formula  space group  case  method  cell volume per atom [Å^3/atom]  observed
D019 ZrNi₃  P6₃/mmc  -  r²SCAN  12.8  volume = 13.13 Å³/atom (diffraction)
Cu-Pt compound Cu₃Pt  Fm3̄m  -  GGA-PBEsol  12.4  -
PbFCl-type lanthanum sulfofluoride  -  -  LDA  18.2  volume = 19.09 Å³/atom (diffraction)
L10 PtZn  -  P = 5 GPa  LDA  13.2  PtZn (P4/mmm) at ambient pressure: volume = 14.40 Å³/atom (diffraction)
zinc-blende indium monophosphide  -  (001) biaxial strain, ε = -1%  GFN1-xTB (tight binding)  26.5  unstrained InP (F-43m): volume = 25.41 Å³/atom (diffraction)
alpha-anhydrous beryllium sulfate  -  (001) biaxial strain, ε = +1.2%  LDA  11.4  unstrained BeSO4 (I-4): volume = 11.59 Å³/atom (diffraction)
gallium aluminum nitride (Ga₃AlN₄)  P3m1  -  PET-MAD-S 1.6 (machine-learned potential)  11.1  -
InB₃N₄  P4̄3m  -  PET-OMat-S (machine-learned potential)  8.2  -
L10 AuCu  P4/mmm  -  LDA  14.0  volume = 14.39 Å³/atom (diffraction)
Ca2N  R-3m  -  GGA-PBEsol  23.2  volume = 24.02 Å³/atom (298 K, diffraction)
defect chalcopyrite zinc gallium telluride  -  -  GGA-PBE  31.6  -
rock-salt NaBr  Fm-3m  -  GGA-PBEsol  26.1  volume = 26.65 Å³/atom (305 K, diffraction)
TiNbCu2  P-6m2  -  r²SCAN  14.7  -
magnesium zinc oxide (MgZnO₂)  I4₁/amd  -  GGA-PBEsol  9.5  -
lithium indium silicide (LiInSi)  F4̄3m  -  LDA  19.2  -
B1 barium monosulfide  -  -  PET-OMAD-S+D3(BJ) (machine-learned potential)  30.7  volume = 32.58 Å³/atom (diffraction)